At the LAK level, Ag2 Co1 Sc3 in No. 123 shows a calculated electronic band gap of 0.00 eV.
At the r2SCAN meta-GGA level, Fe2 Mg1 Mn1 N1 in No. 123 (remark: doubtful: it relaxed to a cell whose proportions differ from the given one's by over 8%) shows an elastic stiffness constant C13 of 70.42 GPa, an elastic stiffness constant C33 of 274.9 GPa, an elastic stiffness constant C44 of 34.40 GPa, a highest spin magnetic moment among all atomic sites of 3.267 μ_B, an orbital moment m_orb of the most strongly magnetic element of 0.011 μ_B and a Poisson's ratio ν_H in the Hill approximation of 0.323.
According to r2SCAN meta-GGA, B4P3As in R3m has a mean atomic volume of 12.2 Å³ per atom.
At the SevenNet-0 (machine-learned potential) level, Ag1 Cl7 In2 in No. 166 shows a lowest optical phonon frequency at Γ (imaginary shown as negative) of -61.91 cm^-1.
At the DFT (PBEsol) level, Ti2Fe2In in P4/mbm shows a DOS within ~0.2 eV of E_F of 0.890 states/eV per atom, a spin polarization around the Fermi energy of -17.41 %, a highest spin magnetic moment among all atomic sites of 1.522 μ_B, a spin-orbit-induced magnetic anisotropy energy (positive for an easy axis) of 0.084 meV per atom, a MAE per unit volume (positive for easy-axis anisotropy) of 0.924 MJ/m³ and an orbital moment m_orb of the most strongly magnetic element of 0.052 μ_B.
According to r2SCAN meta-GGA, Ga1 Hf4 In1 in No. 65 ([010] axis strained uniaxially by +2.4%) has a calculated electronic band gap of 0.00 eV.
According to vdW-DF-C09, Al1 Ga1 Se2 in No. 140 (ε_biax = +1.5% in the (001) plane) has a calculated electronic band gap of 0.23 eV.
At the WC level, Pt3 Te2 in No. 155 (remark: doubtful: it includes the strain energy of another functional's geometry) shows an E_form of -0.25 eV/atom.
At the r2SCAN meta-GGA level, BaTa2Se2S4 in Cm (at 2 GPa) shows a directionally averaged hole effective mass (harmonic mean) of 0.482 mₑ.
At the DD-RSH-CAM level, C11H17NO3 in No. 1 (at a pressure of 2 GPa) shows a calculated electronic band gap of 7.62 eV.
According to vdW-DF-cx, Cu1 Ir1 W1 in No. 107 has a mean atomic volume of 14.0 Å³ per atom.
At the PET-MAD-S 1.6 (machine-learned potential) level, Cu2 Mg1 S1 Se3 Si1 in No. 8 shows an E_form of -0.70 eV/atom.
At the rVV10 level, C40H24S2 in No. 2 shows an electron band mass of 0.89 mₑ.
According to PBEsol+D3, Br5 K1 Na4 in No. 71 has a calculated direct band gap of 3.869 eV.
At the r2SCAN meta-GGA level, F2 H2 O1 V2 in No. 15 (remark: doubtful) shows a directionally averaged hole effective mass (harmonic mean) of 3.815 mₑ.
At the DFT (PBEsol) level, Ru2Co2Cu2AlGa in P4mm shows an E_form of -0.02 eV/atom.
According to PBEsol+DMFT, Hf1 Li1 Ni4 in No. 216 has a largest long-lived d-shell local moment in the paramagnetic state of 0.089 μ_B, a maximum instantaneous local moment of a d shell of 1.014 μ_B and a quasi-particle mass in units of the bare band mass of 1.419.
At the r2SCAN meta-GGA level, SnPb3STe3 in P3m1 (remark: doubtful: this method may have relaxed the cell to another structure than the given one) shows a directionally averaged hole effective mass (harmonic mean) of 0.330 mₑ.
At the DFT (PBEsol) level, ScTi2InN in P4/mmm (remark: without LO-TO splitting) shows a highest-frequency Γ mode without LO–TO splitting of 577 cm^-1.
According to PBE0, strontium orthostannate in No. 14 ([010] axis strained uniaxially by +0.8%) has a calculated electronic band gap of 4.80 eV. As measured, unstrained Sr2SnO4 (Cmce) has an optical gap of 4.6 eV (roughly, at an unstated temperature, by optical absorption).
According to r2SCAN meta-GGA, Co1 Ir1 Si1 in No. 129 has a density ρ of 12.67 g/cm^3, an average nearest-neighbor distance of 2.310 angstrom, an a of 3.539 angstrom, a unit-cell parameter c of 5.845 angstrom and an average distance from the Co site to its 12 nearest neighbors of 2.498 angstrom.
According to rVV10, C32H34N2O2S2 in No. 2 (remark: doubtful: the cell isn't fully relaxed) has an electron band mass of 2.84 mₑ.
At the MACE-MPA-0 (machine-learned potential) level, Pb7 S8 Sn1 in No. 225 shows a lowest optical phonon frequency at Γ (imaginary shown as negative) of -57.66 cm^-1.
At the r2SCAN+D3(BJ) level, C4H7BrINS2 in No. 9 (at a pressure of 3 GPa) shows an a of 14.43 angstrom, a cell length b of 5.705 angstrom, a unit-cell parameter c of 11.35 angstrom, a density ρ of 2.931 g/cm^3, an average nearest-neighbor distance of 1.380 angstrom and a minimum distance from H to its nearest neighbors of 1.081 angstrom. In experiments on C4H7BrINS2 (Cc), a = 15.687, b = 5.807, c = 12.675 Å (293 K, X-ray diffraction, on the paper's own axes).
At the r2SCAN+rVV10 level, Mn1 Ru5 Si4 in No. 123 (remark: not the ground state) shows a net magnetic moment μ of 0.38 μB/atom.
At the r2SCAN meta-GGA level, Ca5TaSb3O15 in P3m1 shows a directionally averaged hole effective mass (harmonic mean) of 1.636 mₑ.
According to HSE06 hybrid DFT, Ru4CoIr7 in C2 (-3.6% uniaxial strain along [010]) has a calculated electronic band gap of 0.00 eV.
According to HSE06 hybrid DFT, As1 B4 N2 P1 in No. 156 (remark: doubtful) has a calculated direct band gap of 0.628 eV.
At the PET-OMat-S (machine-learned potential) level, YAl6BN8 in P3m1 (remark: without LO-TO splitting) shows a highest-frequency Γ mode without LO–TO splitting of 1108 cm^-1.
At the r2SCAN meta-GGA level, Ag3 Al1 La2 in No. 69 shows an a of 7.393 angstrom, a cell length b of 9.545 angstrom, a unit-cell parameter c of 16.67 angstrom, a density ρ of 7.098 g/cm^3, an average nearest-neighbor distance of 2.890 angstrom and a minimum distance from Ag to its nearest neighbors of 2.671 angstrom.
At the DFT (PBEsol) level, Br4 Cl2 K1 Li1 Te1 in No. 5 shows a Voigt–Reuss–Hill shear modulus of 5.04 GPa, a polycrystalline Young's modulus (Hill) of 13.35 GPa, a Poisson's ratio ν_H in the Hill approximation of 0.324, a polycrystalline longitudinal sound velocity of 2.424 km s⁻¹ and a speed of sound (shear waves, polycrystal) of 1.238 km s⁻¹.
According to r2SCAN meta-GGA, Al3B2As5 in Imm2 has an E_form of -0.26 eV/atom.